| formula | space group | system | method | calculated band gap [eV] | observed |
|---|---|---|---|---|---|
| PtBa$_{2}$Se | R$\bar{3}$m | - | PBEsol+SOC | 1.16 | - |
| ordered Ba$_{0.5}$Sr$_{0.5}$HfO$_{3}$ | R3 | - | BLYP | 4.77 | - |
| MoP2 | Cmc21 | -1.5% uniaxial strain along [100] | r2SCAN | 0.00 | unstrained MoP2 (orthorhombic Cmc21): band gap = 0 eV (metallic, no gap) |
| Ga$_{4}$Ti$_{2}$Lu | I4/mmm | +3.6% uniaxial strain along [001] | HSE12+SOC | 0.00 | - |